crystal	space group	functional	remark	magnetic moment [μ_B/atom]	measured
IrV2O7	I4/mcm	r²SCAN+rVV10	the magnetic order is undecided	0.03	-
LiUVO6	P21/c	r²SCAN	-	0.00	-
Li2O (lithium oxide)	P-3	r²SCAN	-	0.00	-
HgCdSi2P4	I-4	r²SCAN+rVV10	-	0.00	-
TiWSn2	P-1	r²SCAN	-	0.00	-
YGe3N3	P21/c	r²SCAN	-	0.00	-
AuRuF7	P21/c	HSE06+D3	-	0.00	-
K3Ag3P2	R-3m	r²SCAN+rVV10	-	0.00	-
TiNb3S6	Cmc21	GGA-PBEsol	-	0.07	-
NiZrSe5	Cmcm	r²SCAN+rVV10	-	0.00	-
AgMgCdInTe4	I-4	r²SCAN+rVV10	-	0.00	-
LaAg3Sc2O6	P63/mcm	r²SCAN	-	0.00	-
Fe2AlSb	P4/mmm	r²SCAN+rVV10	-	0.00	-
PtSi2P4	P-3m1	r²SCAN+rVV10	-	0.00	-
CaPbO3 (calcium metaplumbate)	Pnma	r²SCAN	-	0.00	-
Mn2CuZn	P4mm	r²SCAN	-	0.00	-
WReFe2Pt4	P4/mmm	r²SCAN	-	0.00	-
CrXeF6	P21/c	r²SCAN+U+rVV10	-	0.00	-
Fe11O16	Imma	r²SCAN+U	-	0.00	-
TiRuS3	R-3	r²SCAN+rVV10	-	0.00	-
ScMo2N3	P63/mcm	r²SCAN	-	0.00	-
Hf2Ni9Ge	P4/mmm	r²SCAN	-	0.00	-
MgTiO2	R3m	HSE06	-	0.00	-
Zn5N3	R-3m	r²SCAN+rVV10	-	0.00	-
Ba3RhAs3	Cmcm	r²SCAN	the magnetic order is undecided	0.00	-
Ca2C2Te	C2/m	r²SCAN	-	0.00	-
Na2OsF7	Pnma	r²SCAN	the magnetic order is undecided	0.00	-
BaSrGe4	P-3m1	r²SCAN	-	0.00	-
Rh2CoSb	I4/mmm	r²SCAN	-	0.55	saturation moment per atom = 0.65 μB (tetragonal D0_22 Heusler, single crystal, 2 K, magnetometry)
Zr5Si4	Pnma	r²SCAN	-	0.00	-
MgAgIn3Bi4	P-43m	r²SCAN+rVV10	-	0.00	-
MgRu2O5	C2/c	r²SCAN	-	0.00	-